BaCaTe2 (space group P4/mmm) by TPSSh => theoretical E_gap 2.19 eV
CaLaZn (space group I4mm, tetragonal), +1.6% uniaxial strain along [100] by r²SCAN => mean atomic volume 30.9 Å^3/atom
palladium(II) selenide (space group R-3m, rhombohedral) by optB88-vdW => mean atomic volume 20.5 Å^3/atom; vs experimental value: PdSe (P42/mbc): volume 19.50 Å³/atom (153 K, diffraction)
Zr5Ru4In (space group P4/mmm, tetragonal), -2.4% uniaxial strain along [100] by GGA-PBEsol => stress along the uniaxial loading direction (positive for tension) -6.083 GPa
Sc3Au2Zn2Sn2 (space group Cm) by SevenNet-0 (machine-learned potential) (remark: without LO-TO splitting) => maximum zone-center phonon frequency (no LO-TO splitting) 192 cm⁻¹
ordered CuAl0.5Ga0.5Se2 (space group I-4, tetragonal) by rSCAN => formation energy -0.67 eV per atom
WIrCu4 (space group F-43m, cubic) by LDA => mean atomic volume 11.8 Å^3/atom
C6H8N2O3 (space group C2/c) by r²SCAN+rVV10 => CBM effective mass 4.00 m_e
Mn3CoGa4 (space group P4/mmm, tetragonal) by MACE-MPA-0 (machine-learned potential) => lowest optical phonon frequency at Γ (imaginary shown as negative) 72.63 cm⁻¹
In2NbSbO8 (space group P2, monoclinic) by LAK (remark: doubtful) => hole eff. mass (directional harmonic avg.) 2.077 m_e
Zr2CoN2 (space group I4/mmm, tetragonal) by r²SCAN-L => near-Fermi-level density of states (DOS, window half-width ≈ 0.2 eV) 0.390 states/eV per atom
Ca2GeSe4 (space group Cmmm), on the lattice of Ca2SnSe4 by r²SCAN => median optical transition energy E_med 4.226 eV
CO2 (space group P42/mnm), at 2 GPa by r²SCAN+rVV10 => lattice parameter a 3.988 Å, c-axis length 4.506 Å, ρ_calc 2.040 g/cm3, mean nearest-neighbor separation 1.159 Å; vs experimental value: CO2 (solid, Pa-3) at ambient pressure: density 1.53 g/cm³
La2NiSb (space group Pnma, orthorhombic) by v2-sregTM => near-Fermi-level density of states (DOS, window half-width ≈ 0.4 eV) 0.809 states/eV per atom
Sr4Hf3O10 (space group I4/mmm, tetragonal), +1% biaxial strain in the (110) plane by HSE => theoretical direct gap E_g,dir 5.570 eV
GeSb2S2Te2 (space group Imm2, orthorhombic) by r²SCAN => lattice parameter a 5.638 Å, b-axis lattice constant 6.023 Å, c-axis length 11.85 Å, ρ_calc 5.244 g/cm3, mean nearest-neighbor separation 2.583 Å
C30H16N9 (space group P-1, triclinic), at 2 GPa by LDA => theoretical E_gap 0.00 eV
ordered Sr0.5Ca0.5PdAl3 (space group Amm2, orthorhombic) by r²SCAN+rVV10 => near-Fermi-level density of states (DOS, window half-width ≈ 0.2 eV) 0.386 states/eV per atom
L12 Fe3Ga, -1.5% uniaxial strain along [111] by PBEsol+SOC => net spin moment 1.70 μ_B/atom
Mg4PdHg2 (space group R-3m, rhombohedral) by GGA-PBEsol => formation energy -0.38 eV per atom
RbNa2Cu3P2 (space group R-3m, rhombohedral) by TASK => CBM effective mass 0.23 m_e
InGa6P3As4 (space group R3m) by PET-OMAD-S+D3(BJ) (machine-learned potential) => C44 32.42 GPa, Poisson's ratio from the Hill-averaged bulk and shear moduli 0.283, calculated Vickers hardness (empirical relation) 5.656 GPa, longitudinal wave velocity of the polycrystalline aggregate 4.942 km/s, aggregate shear-wave velocity V_S 2.718 km/s, Debye temperature from elastic constants 323.6 K
MoPd7 (space group I4/mmm) by r²SCAN+SOC => near-Fermi-level density of states (DOS, window half-width ≈ 0.2 eV) 0.841 states/eV per atom
AsNO (space group Cc, monoclinic) by HSE => mean atomic volume 15.2 Å^3/atom